| formula | symmetry | system | functional | remark | result | measured |
|---|---|---|---|---|---|---|
| strontium zinc nitride SrZn₂N₂ | No. 10 | uniaxial strain ε = -1.6% along [100] | r²SCAN | - | lattice parameter a 4.008 Å; lattice constant b 3.411 Å; c 5.635 Å; calculated density 5.546 g/cm³; average nearest-neighbor distance ⟨dNN⟩ 2.091 Å; shortest Sr–X distance (X in the first shell) 2.632 Å | - |
| manganese tin telluride MnSn₃Te₄ | No. 221 | - | PBE | not the ground state | calculated density 6.175 g/cm³; average nearest-neighbor distance ⟨dNN⟩ 3.141 Å; lattice parameter a 6.281 Å; ⟨d⟩ from the Mn site to its 6 NNs 3.141 Å | - |
| rock-salt calcium monosulfide | No. 225 | - | r²SCAN | without LO-TO splitting | highest Γ-point phonon frequency 229 cm⁻¹ | highest zone-centre phonon = 229 cm⁻¹ (single crystal, infrared reflection) |
| LuNbO4 | P-4m2 | - | PBE | doubtful | conduction-band effective mass 0.63 mₑ | - |
| HfZr3O8 | P-4m2 | - | MACE-MPA-0 (machine-learned potential) | - | V/N 12 A^3/atom | - |
| Pb2OS | P-4m2 | - | HSE06@PBE | - | calculated band-gap energy 0.9 eV | - |
| ordered Li₀.₅K₀.₅F | No. 123 | - | SevenNet-0 (machine-learned potential) | - | V/N 15 A^3/atom | - |
| WSnTe4 | P3m1 | - | rVV10 | - | V/N 30 A^3/atom | - |
| tin cadmium sulfide SnCdS₂ | - | sheet | rSCAN | doubtful | IP 6.1 eV | - |
| ordered Sn₀.₂₅Si₀.₅Ge₀.₂₅O₂ | No. 5 | uniaxial strain ε = +3.6% along [010] | PBEsol | - | E_strained − E_unstrained 1.773 meV atom⁻¹; σ_uniaxial (tensile > 0) 1.073 GPa | - |
| calcium silver oxide CaAgO₂ | No. 67 | - | PBEsol | - | lattice parameter a 6.823 Å; lattice constant b 9.044 Å; c 3.393 Å; calculated density 5.709 g/cm³; average nearest-neighbor distance ⟨dNN⟩ 2.190 Å; shortest Ag–X distance (X in the first shell) 2.093 Å | - |
| K2LiOs2O6 | R-3 | -2.4% uniaxial strain along [0001] | PBE | - | magnetization M 0.1 μ_B/atom | - |
| h-boron nitride | - | uniaxial strain ε = -1.5% along [11̄00] | r²SCAN+rVV10 | - | calculated minimum direct band gap 4.155 eV | BN (hexagonal (h-BN), P63/mmc): smallest direct gap = 6.4 eV (film, 300 K, photocurrent spectroscopy) |
| intermetallic MoCu₅ | No. 167 | - | r²SCAN | - | heat of formation 0.3 eV atom⁻¹ | - |
| ordered NiGe₀.₂₅Si₀.₇₅ | No. 146 | - | LDA | - | D(E) averaged from about 0.2 eV below to about 0.2 eV above EF 0.335 states/eV per atom | - |
| zinc tin trioxide (ZnSnO₃) | No. 155 | - | rigid-ion Morse (force field) | - | c44 74.55 GPa; isotropic Poisson ratio (VRH) 0.296; polycrystalline longitudinal elastic wave velocity vl 6.141 km/s; transverse wave speed cT in a polycrystalline solid 3.307 km/s; elastic Debye temperature θD 492.1 K | - |